crystal, symmetry, system, theory, remark, result, experiment
Nb5CoRu5Pt, Imm2, -, rVV10, doubtful: it includes the strain energy of another functional's geometry, formation energy -0.24 eV per atom, -
SnAg₂MgTe₃Se, #38, "Cm ordering, 42% unlike pairs", r²SCAN+rVV10, doubtful: it includes the strain energy of another functional's geometry, energy relative to the Cm order with 50% unlike pairs 7.408 meV/atom, -
PtTiSe₂Te₂, #156, under uniaxial strain of +3% in the [11̄00] direction, optB88-vdW, -, density of states within about 0.2 eV of the Fermi level 0.446 states/eV per atom, -
CoPtCu5, R3m, -1.2% biaxial strain in the (0001) plane, PBEsol, -, volume 11.8 Å³ per atom, -
Cu3AgO4, Fmmm, -, r2SCAN, "doubtful: the average over energy may be far from the value at the Fermi level itself, and can even change the other way", density of states within about 0.4 eV of the Fermi level 0.498 states/eV per atom, -
Zr₂N₂Te, #194, -, HSE06, -, density of states within about 0.2 eV of the Fermi level 0.056 states/eV per atom, -
Ca-Pd-Ag compound Ca₅PdAg₄, #123, -, PET-OMAD-S (machine-learned potential), -, bulk modulus 44 GPa, -
GeBr₄ (germanium tetrabromide), #121, P = 4.5 GPa, RS-DDH, -, calculated smallest direct gap 4.566 eV, -
C₆H₂B₂Cl₂Se₄, #2, -, rVV10, doubtful, hole mass (harmonic mean over directions) 2.799 m_e, -
Ta-Co-Ti compound TaCo₆Ti₅, #65, P = 10 GPa, LDA, -, density of states within about 0.4 eV of the Fermi level 1.273 states/eV per atom; largest spin moment on one atom 0.006 μB, -
Fe-Pd-Ni compound Fe₂Pd₃Ni₃, #47, -, LDA, -, density of states within about 0.2 eV of the Fermi level 0.860 states/eV per atom; spin polarisation near the Fermi level -62.15 %; shear modulus (Hill average) 98.02 GPa; Young's modulus (Hill average) 257.7 GPa; largest spin moment on one atom 3.007 μB; magnetocrystalline anisotropy (positive for an easy axis) 0.025 meV/atom, -
lanthanum tin nitride La₃SnN₂, #139, -, PBEsol, -, volume 23.8 Å³ per atom, -
PtCuPO2, Cmc21, -, PBEsol, -, lowest optical phonon at the zone centre (negative if imaginary) 62.14 cm⁻¹, -
IrAgPtNiAl4, Pmmm, -, HSE12s, -, density of states within about 0.2 eV of the Fermi level 0.225 states/eV per atom, -
C₅H₄N₂O₃S₂, #2, P = 1.5 GPa, r²SCAN+D3(BJ), without LO-TO splitting, highest zone-center phonon 3542 cm⁻¹, -
Fe-Pd-Ga compound FePd₂Ga, #123, -, PBEsol, without LO-TO splitting, highest zone-center phonon 232 cm⁻¹, -
Ni-Co-Al compound Ni₃Co₄Al, #123, constrained to the Ti₃Co₄Al lattice, r2SCAN, -, calculated band gap 0.00 eV, -
W-Ru-Ni compound WRuNi₂, #139, -, LDA, -, density of states within about 0.2 eV of the Fermi level 1.074 states/eV per atom; mean Fermi velocity 2.499 10⁵ m/s, -
SnPtS4, C2/m, on the lattice of SnPtSe4, r²SCAN+rVV10, -, shear modulus (Hill average) 19.76 GPa; Young's modulus (Hill average) 43.75 GPa; Poisson's ratio (Hill average) 0.107, -
ordered Ta₀.₅Nb₀.₅Pt₇, #2, -, r2SCAN, -, volume 15.5 Å³ per atom, -
strontium cadmium fluoride SrCdF₄, #88, -, PBEsol, -, formation energy -3.03 eV per atom, -
CGeSi3, C2/m, at 8 GPa, r2SCAN, -, density of states within about 0.2 eV of the Fermi level 0.113 states/eV per atom, -
B7N3P3As, Imm2, -, TASK, -, calculated smallest direct gap 0.562 eV, -
CoPt2Pd2, I4/mmm, -, LDA, -, density of states within about 0.2 eV of the Fermi level 1.333 states/eV per atom; spin polarisation near the Fermi level -16.90 %; largest spin moment on one atom 1.902 μB, -
Ir-Pt-Cu-Al compound IrPtCu₂Al₂, #42, -, TM, -, density of states within about 0.2 eV of the Fermi level 0.501 states/eV per atom, -
lead molybdenum fluoride PbMoF₆, #225, -, OFR2, -, calculated band gap 0.00 eV, -
ZrBi₂Ag₂O₄Se₂, #139, ε_biax = -0.75% in the (001) plane, PET-OMAD-S (machine-learned potential), -, volume 16.1 Å³ per atom, -
Al6P2AsSb3, P3m1, -, HSE06, -, calculated band gap 0.88 eV, -
ordered K₀.₅Li₀.₅NbS₃, #146, ε_biax = +3% in the (101̄0) plane, HSE06, -, calculated band gap 1.99 eV, -
C5H14ClN3, P21/c, at 8 GPa, optB88-vdW, -, volume 6.6 Å³ per atom, "C5H14ClN3 (P21/c) at ambient pressure: volume 8.96 Å³/atom (143 K, diffraction)"
Ti-Fe-Zn compound Ti₅FeZn₄, #123, -, SevenNet-l3i5 (machine-learned potential), doubtful: it relaxed to a cell whose proportions differ from the given one's by over 8%, formation energy -0.30 eV per atom, -
potassium uranium sulfide KU₂S₆, #71, -, PBEsol+SOC, doubtful, "density of states within about 0.2 eV of the Fermi level 1.144 states/eV per atom; largest spin moment on one atom 1.168 μB; largest orbital moment on one atom, in size 1.343 μB", -